Computed values

At the PBEsol+DMFT at 600 K level, Sr2CrO3 in Immm (double counting: following, kelvin: 600) shows a magnetic-ion contribution to the states at the poorer edge of the DMFT gap (0 if there is no gap or a wide band sets it) of 58 %.
According to PET-MAD, by heating in classical dynamics, Pa2Ru2Sn in P4/mbm (temperature: 1200) has a transition temperature Ttr for the first symmetry change of the mean structure (uMLIP molecular dynamics) of 712 K.
According to r2SCAN+rVV10, CsCuCl3 in R-3 has an atomic volume of 45.6 Å^3/atom. Experiment gives CsCuCl3 (P6122) a volume of 26.94 Å³/atom (diffraction).
At the r2SCAN+U level, LiNi(SO4)F in P-1 shows a current spin polarization along the optimal direction of 0.0 %, a maximum altermagnetic spin splitting of 0.00 eV and an average altermagnetic spin splitting of 0.000 eV.
At the r²SCAN level, TiAuGa in P63/mmc shows a max. atomic moment of 0.90 Bohr magnetons, a net magnetization of 0.00 T, an absolute spin polarisation at the Fermi level of 0.0 % and an E(lowest non-FM order) − E(FM) of -19 meV per magnetic atom.
According to HSEsol, Cs2ZrSe3 in Cmcm has a computed min. direct gap of 2.09 eV and a volumetric mass density of 4.51 g cm⁻³.
At the PBE level, fergusonite YbNbO4 shows a max. atomic moment of 0.83 Bohr magnetons, a net magnetization of 0.16 T, an absolute spin polarisation at the Fermi level of 100 % and an E(lowest non-FM order) − E(FM) of 2 meV per magnetic atom.
According to r²SCAN, In2BrCl in Amm2 has a high-frequency dielectric constant ε∞ (r2SCAN) of 6.94.
At the GW (G0W0@r2SCAN) level, MgTa2S4 in Pnnm (start: r²SCAN) shows a computed bandgap of 0.96 eV.
According to HSE06, YRe3O12 in P63/m has a computed bandgap of 5.67 eV.
According to DD-r2SCANH with spin-orbit coupling, Li2SnSe3 in Cc has an offset of the lowest direct gap above the band gap computed with DD-r²SCANH of 0.00 eV.
According to r2SCAN+U, CsMnTiOF5 in Imma has an atomic volume of 16.2 Å^3/atom.
According to HSE06, Na3Sc(BO3)2 in P-1 has a computed min. direct gap of 5.49 eV.
At the r²SCAN level, Co2Ga2Ge in P-3m1 shows a net magnetization of 0.00 μB/atom.
According to r²SCAN, RbCoS2 in I-4m2 has a max. atomic moment of 2.23 Bohr magnetons, a net magnetization of 0.00 T, an absolute spin polarisation at the Fermi level of 0.0 % and an E(lowest non-FM order) − E(FM) of -214.8 meV per magnetic atom.
According to r²SCAN, WOsB in Ima2 has a modulus of elasticity in shear of 143.1 GPa and an elastic modulus of 381 GPa.